First-principles data

Calculations on B12 Ba1 Mg1 in Fm$\bar{3}$m, #225 with r2SCAN meta-GGA yield a volume per atom of 10 Å³/atom.
Calculations on Fe2 Ge1 Mn2 Si1 Ti2 in P$\bar{4}$m2, #115 with r2SCAN meta-GGA yield a volume per atom of 13 Å³/atom.
With r2SCAN meta-GGA, we obtain for AlB2-type ThNi$_2$ a volume per atom of 18 Å³/atom. When it is measured, the volume is 17.50 Å³/atom (diffraction).
Calculations on NH2TeF5 in P21 with r2SCAN+rVV10 yield a volume per atom of 12 Å³/atom. When NH2TeF5 (P21) is measured, the volume is 12.69 Å³/atom (160 K, diffraction).